Simulation summary

ordered In0.4Al0.6As (C2) by DFT-PBE → lattice parameter along the a axis 13.17 angstrom, unit-cell parameter b 5.906 angstrom, lattice parameter c 9.313 angstrom
Si8C7Ge (Pm), phosphorus substitutional on silicon (site 8 of 8), 3.12% P doping by DFT-PBE → lattice parameter along the a axis 7.651 angstrom, unit-cell parameter b 3.152 angstrom, lattice parameter c 7.657 angstrom, mean dopant–neighbour distance over the 3 closest atoms 1.868 angstrom, relative variation of the volume per atom -0.149 %
Au-Cu-In-Sn compound Au2Cu2InSn (I4mm) by DFT-PBEsol → lattice parameter along the a axis 3.993 angstrom, lattice parameter c 13.24 angstrom, theoretical density 11.87 g/cm³, ⟨dNN⟩ 2.680 angstrom, minimum distance between any two atoms 2.641 angstrom
ordered Sn0.25Si0.75 (Fmm2) by DFT (r2SCAN) → lattice parameter along the a axis 4.027 angstrom, unit-cell parameter b 9.646 angstrom, lattice parameter c 10.18 angstrom, theoretical density 3.408 g/cm³, ⟨dNN⟩ 2.420 angstrom, shortest distance between non-H atoms 2.375 angstrom
indium gallium arsenide (In5GaAs6) (Pm), zinc substitutional on indium (site 5 of 5), 1/10 substitution by DFT-PBE → lattice parameter along the a axis 7.408 angstrom, unit-cell parameter b 4.280 angstrom, lattice parameter c 10.55 angstrom, mean dopant–neighbour distance over the 4 closest atoms 2.497 angstrom, relative variation of the volume per atom -2.137 %
Ti2CN (R-3m) by DFT (LDA) → lattice parameter along the a axis 2.985 angstrom, lattice parameter c 29.26 angstrom
NaGa4 (I4/mmm) by DFT (r2SCAN) → lattice parameter along the a axis 4.190 angstrom, lattice parameter c 11.13 angstrom, theoretical density 5.132 g/cm³, ⟨dNN⟩ 2.670 angstrom, minimum distance between any two atoms 2.465 angstrom; vs experimental value: a = 4.226, c = 11.263 Å
ordered Nb0.5Ta0.5SSe, 2D slab by DFT-PBE → lattice parameter along the a axis 3.406 angstrom, unit-cell parameter b 5.896 angstrom, ⟨dNN⟩ 2.515 angstrom, vertical distance between the top and bottom atoms 3.476 angstrom, mean separation ⟨d⟩ between tantalum and its 6 closest neighbors 2.545 angstrom
Ir-Rh-Cu compound IrRhCu6 (P-6m2) by DFT (r2SCAN) → lattice parameter along the a axis 5.183 angstrom, lattice parameter c 4.194 angstrom
gallium aluminum arsenide (Ga5AlAs6) (P3m1), germanium substitutional on gallium (site 1 of 5), 1/15 substitution by DFT-PBE → lattice parameter along the a axis 4.084 angstrom, lattice parameter c 20.03 angstrom, mean dopant–neighbour distance over the 4 closest atoms 2.533 angstrom, relative variation of the volume per atom 0.953 %
Ge6Si (P-1), antimony substitutional on germanium (site 1 of 6), 1/24 substitution by DFT-PBE → lattice parameter along the a axis 4.093 angstrom, unit-cell parameter b 9.099 angstrom, lattice parameter c 9.983 angstrom, mean dopant–neighbour distance over the 4 closest atoms 2.666 angstrom, relative variation of the volume per atom 3.175 %
ordered Mg0.5Cd0.25Zn0.25O (Pm) by DFT-PBE → lattice parameter along the a axis 5.399 angstrom, unit-cell parameter b 3.360 angstrom, lattice parameter c 5.893 angstrom
S (C2) by PBE+D3(BJ) → lattice parameter along the a axis 7.498 angstrom, unit-cell parameter b 4.326 angstrom, lattice parameter c 4.411 angstrom, theoretical density 2.233 g/cm³, ⟨dNN⟩ 2.077 angstrom, mean separation ⟨d⟩ between sulfur and its 2 closest neighbors 2.077 angstrom; vs experimental value: S (rhombic α, Fddd): density = 2.07 g/cm³ (293 K)
Ge5Si7 (Cm) by DFT-PBEsol → lattice parameter along the a axis 12.98 angstrom, unit-cell parameter b 3.923 angstrom, lattice parameter c 11.06 angstrom
Li3PSeS3 (Cm), chlorine substitutional on selenium, 1/8 substitution by DFT (LDA) → lattice parameter along the a axis 7.911 angstrom, unit-cell parameter b 7.778 angstrom, lattice parameter c 6.266 angstrom, mean dopant–neighbour distance over the 4 closest atoms 2.409 angstrom, relative variation of the volume per atom 0.183 %
1T-HfSe2 (P-3m1), Ta substituting for Hf, 1 in 9 by PBE+D3(BJ) → lattice parameter along the a axis 3.676 angstrom, lattice parameter c 6.083 angstrom, mean dopant–neighbour distance over the 6 closest atoms 2.610 angstrom, relative variation of the volume per atom -2.010 %
vacancy-ordered double perovskite cesium tin(IV) bromide by DFT-PBEsol → lattice parameter along the a axis 10.81 angstrom, theoretical density 4.546 g/cm³, ⟨dNN⟩ 2.889 angstrom, minimum distance between any two atoms 2.623 angstrom; vs experimental value: a = 10.79 Å (J1_1 (K2PtCl6 type), diffraction)
β-silicon nitride, carbon substitutional on nitrogen (site 2 of 2), 1/24 substitution by DFT-PBE → lattice parameter along the a axis 7.706 angstrom, lattice parameter c 2.922 angstrom, mean dopant–neighbour distance over the 3 closest atoms 1.819 angstrom, relative variation of the volume per atom 0.954 %
Rh-Pt compound RhPt (R-3m) by DFT-PBEsol → lattice parameter along the a axis 2.725 angstrom, lattice parameter c 13.31 angstrom, theoretical density 17.35 g/cm³, ⟨dNN⟩ 2.719 angstrom, minimum distance between any two atoms 2.719 angstrom
titanium nickel silicide (TiNiSi2) (P4/mmm) by DFT (LDA) → lattice parameter along the a axis 3.749 angstrom, lattice parameter c 3.465 angstrom
SnSi3O8 (Immm), Ga substituting for Si (6-fold site), 1 in 12 by DFT-PBE → lattice parameter along the a axis 5.717 angstrom, unit-cell parameter b 6.167 angstrom, lattice parameter c 6.364 angstrom, mean dopant–neighbour distance over the 6 closest atoms 1.976 angstrom, relative variation of the volume per atom 1.983 %
Ru-Al compound Ru2Al3 (I4/mmm) by DFT-PBEsol → lattice parameter along the a axis 3.073 angstrom, lattice parameter c 14.25 angstrom
MnMoO4 (P2/c) by DFT (r2SCAN) (remark: not the ground state) → lattice parameter along the a axis 4.547 angstrom, unit-cell parameter b 5.468 angstrom, lattice parameter c 4.805 angstrom
HfZr4CN4 (C2/m) by DFT (LDA) → lattice parameter along the a axis 5.563 angstrom, unit-cell parameter b 3.212 angstrom, lattice parameter c 13.25 angstrom
ordered Rb0.5K0.5AsF6 (P-1), germanium substitutional on arsenic, 1/4 substitution by DFT-PBEsol → lattice parameter along the a axis 5.009 angstrom, unit-cell parameter b 5.010 angstrom, lattice parameter c 10.05 angstrom, mean dopant–neighbour distance over the 6 closest atoms 1.808 angstrom, relative variation of the volume per atom 0.665 %
AuCuSn2 (Pnnm) by DFT-PBEsol → lattice parameter along the a axis 5.225 angstrom, unit-cell parameter b 7.285 angstrom, lattice parameter c 4.300 angstrom, theoretical density 10.10 g/cm³, ⟨dNN⟩ 2.670 angstrom, minimum distance between any two atoms 2.612 angstrom
manganese(II) phosphide (C2/m) by DFT-PBE → lattice parameter along the a axis 12.07 angstrom, unit-cell parameter b 3.245 angstrom, lattice parameter c 8.337 angstrom
δ-zirconium dihydride by DFT-PBE → lattice parameter along the a axis 4.801 angstrom, theoretical density 5.597 g/cm³, ⟨dNN⟩ 2.079 angstrom, mean separation ⟨d⟩ between hydrogen and its 4 closest neighbors 2.079 angstrom; vs experimental value: ZrH2 (fct, I4/mmm): density = 5.61 g/cm³
beta-AlGaO3 by DFT-PBE → lattice parameter along the a axis 11.02 angstrom, unit-cell parameter b 2.978 angstrom, lattice parameter c 6.204 angstrom, theoretical density 4.906 g/cm³, ⟨dNN⟩ 1.847 angstrom, interaxial angle β in the conventional cell 105.7 °
titanium niobium nitride (Ti5NbN6) (P-3m1), carbon substitutional on nitrogen (site 2 of 3), 4.17% C doping by DFT (r2SCAN) → lattice parameter along the a axis 3.017 angstrom, lattice parameter c 14.86 angstrom, mean dopant–neighbour distance over the 6 closest atoms 2.106 angstrom, relative variation of the volume per atom 0.326 %
Ag-In compound Ag3In (C2/m) by DFT-PBE → lattice parameter along the a axis 12.63 angstrom, unit-cell parameter b 3.143 angstrom, lattice parameter c 10.04 angstrom, theoretical density 9.367 g/cm³, ⟨dNN⟩ 2.911 angstrom, interaxial angle β in the conventional cell 128.7 °
BaSiN2 (P21/c), sulfur substitutional on nitrogen (4-fold site), 1/16 substitution by DFT-PBE → lattice parameter along the a axis 6.537 angstrom, unit-cell parameter b 7.748 angstrom, lattice parameter c 5.763 angstrom, mean dopant–neighbour distance over the 2 closest atoms 2.228 angstrom, relative variation of the volume per atom 4.346 %